{"compound": "LaTe3", "space_group": "Cmcm", "method": "r2SCAN+D3", "lattice constant a [Å]": 4.426, "lattice constant b [Å]": 26.620, "lattice constant c [Å]": 4.380, "experiment": "a = 4.392, b = 26.245, c = 4.417 Å (powder XRD, on the paper's own axes)"}
{"compound": "kesterite-type CZGeSe", "method": "DFT-LDA", "lattice constant a [Å]": 5.499, "lattice constant c [Å]": 10.947, "experiment": "a = 5.603, c = 11.045 Å (kesterite)"}
{"compound": "yttrium tritelluride", "space_group": "Cmcm", "method": "vdW-DF2", "lattice constant a [Å]": 4.536, "lattice constant b [Å]": 27.014, "lattice constant c [Å]": 4.451}
{"compound": "K₃NaSe₈Sn₃", "space_group": "P4/nbm", "method": "optB88-vdW", "lattice constant a [Å]": 8.147, "lattice constant c [Å]": 13.822}
{"compound": "alpha-lithium zinc orthophosphate", "method": "DFT-LDA", "lattice constant a [Å]": 17.015, "lattice constant b [Å]": 9.587, "lattice constant c [Å]": 16.834, "cell angle β [degrees]": 111.18}
{"compound": "Ba3Ta2Se9", "space_group": "P21/c", "method": "vdW-DF-cx", "lattice constant a [Å]": 7.271, "lattice constant b [Å]": 12.287, "lattice constant c [Å]": 17.455, "cell angle β [degrees]": 97.33, "experiment": "a = 7.358, b = 12.374, c = 17.593 Å (monoclinic Ba3TM2Se9 type, 273 K, single-crystal XRD, on the paper's own axes)"}
{"compound": "cotunnite-type tin dichloride", "method": "HSE06 hybrid DFT", "lattice constant a [Å]": 8.154, "lattice constant b [Å]": 4.274, "lattice constant c [Å]": 10.214, "experiment": "a = 7.793, b = 4.43, c = 9.207 Å (diffraction, on the paper's own axes)"}
{"compound": "Al₃Pt₂", "space_group": "P3̄m1", "method": "AM05", "lattice constant a [Å]": 4.202, "lattice constant c [Å]": 5.176, "experiment": "a = 4.207, c = 5.173 Å (Ni2Al3 type, powder XRD with LaB6 standard)"}
{"compound": "potassium enneahydridorhenate", "space_group": "P6̄2m", "method": "BEEF-vdW", "lattice constant a [Å]": 9.661, "lattice constant c [Å]": 5.625, "experiment": "a = 9.607, c = 5.508 Å (hexagonal)"}
{"compound": "cesium hexaiodostannate(IV) double perovskite", "method": "vdW-DF-cx", "lattice constant a [Å]": 11.556, "experiment": "a = 11.67 Å"}
{"compound": "BGSe", "space_group": "Pc", "method": "r2SCAN meta-GGA", "lattice constant a [Å]": 7.697, "lattice constant b [Å]": 6.580, "lattice constant c [Å]": 14.876, "cell angle β [degrees]": 120.96, "experiment": "a = 7.625, b = 6.511, c = 14.702 Å (X-ray diffraction, on the paper's own axes)"}
{"compound": "orthorhombic IrV", "method": "optB86b-vdW", "lattice constant a [Å]": 5.787, "lattice constant b [Å]": 6.713, "lattice constant c [Å]": 2.797, "experiment": "a = 5.791, b = 6.756, c = 2.796 Å (diffraction, on the paper's own axes)"}